First-principles data

crystal	symmetry	system	theory	remark	result	measured
In3AlAs4	No. 215	-	r²SCAN+rVV10	-	Wulff shape elongation 1; flatness of the Wulff polyhedron 1; Wulff area ratio A_{hkl}/A_total for the dominant form 95 %; Wulff-averaged surface energy 0.76 J m-2; ΔEf (5 nm particle) -0.249 eV per atom; Wulff shape sphericity Ψ 0.92	-
calcium perrhenate	No. 82	(123) surface	r2SCAN	perhaps lowered by a distortion	surface energy γ 0.24 J m-2	-
Hf3NbSi4As4	No. 12	-	r2SCAN	-	E_f -0.72 eV per atom	-
half-Heusler zirconium nickel stannide	No. 216	(100) surface, slab: large	the study of adsorption in HSE06+D4 (starting from r²SCAN's structures)	-	CO adsorption energy (HSE06+D4) -1.94 eV	-
PaO2(OH)·3H2O	No. 2	-	HSE06	-	calculated energy gap 4.81 eV	-
NaPrTe2	No. 227	-	r²SCAN+rVV10	-	average volume per atom 33.3 Å^3/atom	volume = 33.19 Å³/atom (diffraction)
CaHf2ZrN4	No. 194	-	the RPA on formation and cohesion (on r²SCAN's orbitals)	-	RPA cohesive energy 6.70 eV per atom	-
Li3Hf9N11	No. 186	-	r2SCAN	-	net magnetic moment μ 0.00 μB/atom	-
CuVO3	C2/m	(20-1) surface	r2SCAN	-	surface energy γ 0.22 J m-2	-
Zr4Fe6CoAl	No. 164	-	r2SCAN	-	net magnetic moment μ 0.00 μB/atom	-
BC2N	No. 8	-	r²SCAN+rVV10	-	average volume per atom 8.8 Å^3/atom	-
TaW6Pt	No. 129	-	r2SCAN	-	calculated energy gap 0.00 eV	-
Ti8Ga2C4Bi3	No. 146	(0001) surface, slab: large	r2SCAN	-	r2SCAN-calculated chlorine adsorption energy ΔE_Cl 0.18 eV; energy of adsorption of OH (r²SCAN meta-GGA) -1.88 eV; r2SCAN adsorption energy of Cl relative to that of OH 2.06 eV	-
Bi5Se8	No. 216	-	r²SCAN+rVV10	-	average volume per atom 33.0 Å^3/atom	-
Ca15Ru(O2)16	No. 139	-	r2SCAN	the magnetic order is undecided	largest atomic magnetic moment 2.93 μB; saturation magnetization 0.08 T; energy gain of the FM state over the most stable alternative spin configuration -1 meV per magnetic atom	-
CaPbMgTeO6	No. 4	-	r²SCAN+rVV10	-	bulk modulus K 139 GPa	-
V3Si5As	No. 5	-	r²SCAN+rVV10	-	G 157 GPa; Young's modulus of elasticity 365 GPa	-
InAlN2	Cm	-	HSE06	-	calculated energy gap 2.54 eV	Al0.5In0.5N (alloy, wurtzite, P63mc): optical gap = 2.56 eV (film, sputtered on sapphire, degenerate n-type 10^20-10^21 cm-3, Burstein-Moss shifted)
Sc5AlN6	No. 12	-	r2SCAN	-	G 163 GPa; Young's modulus of elasticity 391 GPa	-
Ni4GeAs3	No. 194	-	r2SCAN	-	E_f -0.29 eV per atom	-
CaPaF6	No. 225	(100) surface	r2SCAN	-	surface energy γ 0.31 J m-2	-
Ba16AcSn15O47F	P1	-	B3LYP	-	ρ 6.92 g/cm^3; decomposition energy (negative if stable) 30 meV atom⁻¹	-
Nb3VO6(SO4)4	No. 3	-	r²SCAN+rVV10	-	average volume per atom 12.6 Å^3/atom	-
Sr8Ca7CrO16	Cm	-	r²SCAN0	-	ρ 4.44 g/cm^3; decomposition energy (negative if stable) 69 meV atom⁻¹	-